formula & space group & case & method & atomic volume [Å³/atom] & experiment \\
\hline
C12H10S2 & No. 14 & - & rVV10 & 11 & - \\
MoN & No. 62 & - & DFT-PBEsol & 10 & MoN (P63mc): volume 10.01 Å³/atom (diffraction) \\
ordered In0.625Al0.125Ga0.25P0.125As0.875 & No. 6 & (100)-plane biaxial strain: -1.5% & DFT-r2SCAN & 25 & - \\
MnIr2Ge & Fm-3m & - & TM & 14 & - \\
CAuClSe & No. 63 & (010)-plane biaxial strain: -0.5% & r2SCAN+D3(BJ) & 26 & - \\
ReTe2 & No. 194 & - & vdW-DF-cx & 26 & - \\
CrRuIrGa & No. 160 & -1% uniaxial deformation along [1-100] & DFT-r2SCAN & 13 & - \\
Cs2NaRuC6N6 & No. 225 & - & DFT-r2SCAN & 22 & - \\
Hf2ZrSe4Te2 & P-3m1 & +1.5% biaxial strain in the (0001) plane & rev-vdW-DF2 & 27 & - \\
Sr6AlInO2 & Fm-3m & +0.75% biaxial strain in the (001) plane & DFT-r2SCAN & 28 & - \\
BaIn2O4 & R-3m & - & DFT (LDA) & 17 & BaIn2O4 (P21/c): volume 14.68 Å³/atom (diffraction) \\
ordered WSSe0.5Te0.5 & No. 156 & (0001)-plane biaxial strain: -1% & r2SCAN+D3(BJ) & 20 & - \\
ordered Mg0.25Cd0.75Te & No. 25 & - & PET-OMat-S (machine-learned potential) & 36 & - \\
Co3Ni2Si5 & No. 123 & - & PET-OMat-S (machine-learned potential) & 11 & - \\
KAuCl4 & No. 14 & +2.4% uniaxial deformation along [010] & DFT-PBEsol & 28 & unstrained KAuCl4 (P21/c): volume 27.61 Å³/atom (diffraction) \\
Ni3Sn & No. 139 & - & DFT-r2SCAN & 13 & Ni3Sn (Fm-3m): volume 13.37 Å³/atom (diffraction) \\